r²SCAN predicts that Ba4Cu8SnBiAs6 (space group I-42m) has a volume of 21.0 Å³/atom.
r2SCAN+SOC predicts that Cu$_{2}$SrGeSb$_{2}$ (space group No. 164) (+1% biaxial strain in the (0001) plane) has a volume of 22.9 Å³/atom.
PET-OMAD-S+D3(BJ) (machine-learned potential) gives IF$_{5}$ (space group No. 36) (at 3 GPa) a volume of 14.2 Å³/atom. In experiments on IF5 (C2/c) at ambient pressure, the volume is 15.91 Å³/atom (diffraction).
HSEsol gives AlIrZrCa (space group No. 216) a volume of 17.6 Å³/atom.
SevenNet-l3i5 (machine-learned potential) gives C$_{9}$Si$_{7}$ (space group No. 156) a volume of 10.1 Å³/atom.
rVV10 predicts that C$_{6}$H$_{5}$NO$_{3}$ (space group No. 11) (at 1 GPa) has a volume of 9.1 Å³/atom. Experiment gives C6H5NO3 (P21/m) at ambient pressure a volume of 9.91 Å³/atom (125 K, diffraction).
r²SCAN gives Bi$_{3}$SbO$_{2}$S$_{4}$ (space group No. 8) (at 1.5 GPa) a volume of 22.4 Å³/atom.
rev-vdW-DF2 predicts that CO$_{2}$ (space group No. 136) (at 2 GPa) has a volume of 12.6 Å³/atom. As measured, CO2 (Pa-3) at ambient pressure has a volume of 14.82 Å³/atom (150 K, diffraction).
r2SCAN+D3(BJ) predicts that C$_{3}$H$_{6}$Cl$_{6}$Si$_{3}$ (space group No. 2) (at 1 GPa) has a volume of 15.4 Å³/atom. Experimentally, C3H6Cl6Si3 (P-1) at ambient pressure has a volume of 17.37 Å³/atom (293 K, diffraction).
HSE gives Ag$_{4}$Sc$_{5}$Si (space group No. 123) a volume of 19.8 Å³/atom.
r²SCAN predicts that Cd$_{3}$Pb$_{2}$SeTe$_{4}$ (space group No. 107) (at 3 GPa) has a volume of 28.3 Å³/atom.
HSE gives Zn$_{6}$Au$_{2}$AgTa$_{3}$ (space group No. 65) a volume of 16.0 Å³/atom.
r²SCAN gives VNb$_{6}$ (space group No. 148) (+1.5% biaxial strain in the (0001) plane) a volume of 17.5 Å³/atom.
r²SCAN gives Al$_{5}$Ti$_{4}$Pt (space group No. 83) a volume of 15.8 Å³/atom.
PET-OMAD-S (machine-learned potential) predicts that Pd$_{2}$CoTi$_{2}$Si$_{4}$ (space group No. 164) has a volume of 15.3 Å³/atom.
PBEsol+D3(BJ) predicts that L12 Ir$_{3}$Nb has a volume of 14.3 Å³/atom. When it is measured, the volume is 14.75 Å³/atom (diffraction).